Computed values

compound	symmetry	system	theory	remark	result	expt.
NbSe2	P63/mmc	Ge substituting for Se (site 2 of 2), 1 in 32	HSE06+D3(BJ)	-	density of states N(E) averaged over approximately E_F ± 0.4 eV 0.477 states/eV per atom	-
SrMg2Pd	Cmcm	Ca substituting for Sr, 1 in 8	PET-OMat-S (machine-learned potential)	-	substitution energy E_sub -0.03 eV	-
ZrAuInSn	Pmmm, orthorhombic	-	DFT (r2SCAN)	-	density of states N(E) averaged over approximately E_F ± 0.4 eV 0.392 states/eV per atom	-
Ti6Rh8NiPd	I4/mmm	-	PET-OMat-S (machine-learned potential)	-	cell volume per atom 14.6 Å3/atom	-
RaGa2SiSe6	P1	neutral Cu interstitial, 30-atom cell, from the pure elements	r2SCAN+D4	doubtful: it includes the strain energy of another functional's geometry	formation energy E_f 2.19 eV	-
CuMnTe2	P-4m2, tetragonal	Cd replacing Mn, 10% Cd doping	hybrid DFT (HSE06)	-	total magnetic moment per cell 35 μ_B; maximum atom-resolved spin moment 4.470 μ_B	-
HgTeSe2	-	As replacing Se in a sheet, site fraction 1/24	DFT (PBEsol)	-	substitution energy E_sub 1.05 eV	-
InGa2Al5N8	Pmm2	neutral Al vacancy (site 4 of 4), 32-atom cell	DFT (r2SCAN)	-	mean radial shift ⟨Δr⟩ of the defect's first neighbours (negative if inward) 0.139 Å; greatest distance moved by any host atom 0.157 Å	-
MgV4GaC2(11-20)	P-6m2, hexagonal	film 4.4 angstroms in thickness	DFT (PBEsol)	-	density of states N(E) averaged over approximately E_F ± 0.2 eV 0.708 states/eV per atom	-
α-SnSe	-	freestanding sheet, 2 ML	hybrid DFT (HSE06)	-	IP 4.73 eV	SnSe (orthorhombic (GeS-type, Pnma)): ionisation energy = 4.92 eV ((100) face, XPS secondary cut-off)
Sc2Fe3Si	P63/mmc	(10-10) surface, 4.2 Å film	DFT (r2SCAN)	-	workfunction 3.30 eV	-
Sc2HfTaC4	P2/m, monoclinic	-	OFR2	-	density of states N(E) averaged over approximately E_F ± 0.4 eV 0.327 states/eV per atom	-
Hf2TiGa2(100)	P4/mbm, tetragonal	film 3.5 angstroms in thickness	DFT (r2SCAN)	-	workfunction 4.11 eV	-
tetragonal SrMoO4	-	Cu replacing Mo, site fraction 1/4	DFT (PBEsol)	doubtful: it relaxed to a cell whose proportions differ from the given one's by over 8%	total magnetic moment per cell 4.999 μ_B; maximum atom-resolved spin moment 1.059 μ_B	-
α-Zr2N2S(11-20)	-	film 7.2 angstroms in thickness	DFT (r2SCAN)	-	electron affinity χ 3.18 eV	-
Zn4Al3	P63/m, hexagonal	-	DFT (r2SCAN)	-	lattice parameter a 7.316 Å; unit-cell edge length c 4.609 Å; volumetric mass density 5.324 g/cc; nearest-neighbor distance averaged over all atoms 2.723 Å; shortest interatomic contact 2.718 Å	-
Fe2CoGe	P4/mmm	neutral Co vacancy, 32-atom cell	vdW-DF2	-	density of states N(E) averaged over approximately E_F ± 0.4 eV 1.013 states/eV per atom; spin polarization P close to the Fermi level -42.75 %; total magnetic moment per cell 38.49 μ_B; maximum atom-resolved spin moment 2.114 μ_B	-
WP2	C2/m, monoclinic	vanadium replacing W, 16.7% V doping	DFT (r2SCAN)	-	density of states N(E) averaged over approximately E_F ± 0.4 eV 0.345 states/eV per atom	-
CaAgAl3	I4mm, tetragonal	-	DFT (PBEsol)	-	density of states N(E) averaged over approximately E_F ± 0.4 eV 0.361 states/eV per atom	-
Hf2WTiO8(001)	Immm, orthorhombic	film 10.1 angstroms in thickness	DFT (PBEsol)	-	net magnetization 0.12 μ_B/atom	-
TaAs	I41md, tetragonal	Cd replacing Ta, site fraction 1/18	r2SCAN+rVV10	-	substitution energy E_sub 3.46 eV	-
Hf2TiS5Se	Cm, monoclinic	freestanding sheet, 1-layer-thick film	r2SCAN+D3(BJ)	-	IP 6.29 eV	-
V3Cu	Pm-3n	Mn substituting for V, 1 in 24	DFT (PBEsol)	-	density of states N(E) averaged over approximately E_F ± 0.4 eV 1.349 states/eV per atom; spin polarization P close to the Fermi level 1.00 %; total magnetic moment per cell 2.628 μ_B; maximum atom-resolved spin moment 0.325 μ_B	-
Ag8Au2Sn2Bi3Sb	Fmm2, orthorhombic	-	rMS-RPBEl	doubtful: it includes the strain energy of another functional's geometry	formation energy per atom 0.05 eV atom⁻¹	-